Calculated properties

- Ga3AlO6 [Cm]: DFT-PBE calculated minimum direct band gap 2.842 eV; vs observed: Al0.5Ga1.5O3 (alloy, monoclinic beta, C2/m): band gap = 5.15 eV (film, XPS energy loss onset)
- HfZr3O8 [Pmm2], +1.5% biaxial strain in (010), no Poisson relaxation: DFT-PBE calculated minimum direct band gap 4.172 eV
- HfW2S3Se3, sheet: DFT (r2SCAN) calculated minimum direct band gap 0.673 eV
- In2GaAlSb4 [Pmm2]: PBE+D3 (remark: doubtful: the gap is so narrow that the bands may be crossed or inverted) calculated minimum direct band gap 0.069 eV
- MgLaLuO4 [I4mm], external pressure of 6 GPa: TASK calculated minimum direct band gap 4.335 eV
- t-HfO2, -3.6% biaxial strain in (100), no Poisson relaxation: HSE06@PBE calculated minimum direct band gap 6.363 eV; vs observed: unstrained HfO2 (phase not stated): smallest direct gap = 5.9 eV
- BiPS4 [Cmcm]: PBE0@PBE calculated minimum direct band gap 2.962 eV
- Be2ZnCd3Se6 [P1]: HSE06@PBE calculated minimum direct band gap 2.266 eV
- InGa4Al3N8 [Cm], ε_[001] = +3%, uniaxial: DFT-PBE calculated minimum direct band gap 1.559 eV
- LaAsO4 [I41/amd], at 16 GPa: HSE06+D3(BJ)-ATM calculated minimum direct band gap 6.584 eV
- alpha-Si3N4 [P31c]: PBE0@PBE calculated minimum direct band gap 6.901 eV; vs observed: optical gap = 5.6 eV (powder, diffuse reflectance edge)
- mullite-type Bi2Al4O9, (001) in-plane biaxial strain of -2.25%: HSE06@PBE calculated minimum direct band gap 3.836 eV
- Cd2STe [Cm], +3% biaxial strain in (010), no Poisson relaxation: DFT (r2SCAN) calculated minimum direct band gap 0.350 eV
- hexagonal diamond Si [P63/mmc]: DFT (r2SCAN) calculated minimum direct band gap 1.367 eV; vs observed: Si (Fd-3m): smallest direct gap = 3.38 eV (298 K, approximate, transition at zone centre, electromodulation reflectance)
- PbSnO3 [Amm2], (010) in-plane biaxial strain of +2.25%: DFT-PBE (remark: doubtful) calculated minimum direct band gap 1.375 eV; vs observed: unstrained PbSnO3 (Fd-3m): band gap = 2.8 eV (powder, UV-vis diffuse reflectance)
- WMo4S10 [Cm], (100) in-plane biaxial strain of +1%: PBE+D3(BJ) calculated minimum direct band gap 1.280 eV; vs observed: Mo0.8W0.2S2 (alloy, P63/mmc): optical gap = 1.82 eV (monolayer, PL emission energy, photoluminescence)
- Zn2SeTe [P3m1]: hybrid DFT (HSE06) calculated minimum direct band gap 1.377 eV; vs observed: ZnSe0.5Te0.5 (alloy, F-43m): band gap = 2.3 eV
- ZnPdO2 [Pmna], (010) in-plane biaxial strain of -2%: HSE06@PBE calculated minimum direct band gap 2.847 eV
- CdS [P63mc]: GLLB-SC calculated minimum direct band gap 2.395 eV; vs observed: CdS (cubic, F-43m): band gap = 2.5 eV (direct)
- Al2GaP2As [P3m1]: PBE0@PBE calculated minimum direct band gap 3.037 eV
- Bi3SbTe6, sheet: HSE06@PBE calculated minimum direct band gap 1.625 eV
- Al2Ga2PSb3 [Amm2], external pressure of 0.5 GPa: HSE06@PBE calculated minimum direct band gap 0.817 eV
- SnSSe [P-3m1], (0001) in-plane biaxial strain of +1%: GW (G0W0 from PBE) calculated minimum direct band gap 1.592 eV
- CuGaW2O8 [P2], (001) in-plane biaxial strain of +3%: HSE03 calculated minimum direct band gap 1.324 eV